Computed values

hexagonal cadmium telluride (11$\bar{2}$0) surface, 11.7 Å thick film by GGA-PBE => ionization potential 5.37 eV [experiment: CdTe (F-43m): ionisation energy 5.72 eV]
cubic AlSb (aluminum antimonide) in No. 216, (110) face, 6.6 Å thick film by MS2 => ionization potential 5.15 eV [experiment: ionisation energy 5.22 eV ((110) face)]
rhombohedral Al$_5$P$_4$As (11$\bar{2}$0) surface in No. 160, 7.9 Å thick film by GGA-PBE => ionization potential 5.65 eV
Janus SnSSe, two-dimensional crystal, 5L by PBE+D3(BJ) (remark: doubtful) => ionization potential 6.35 eV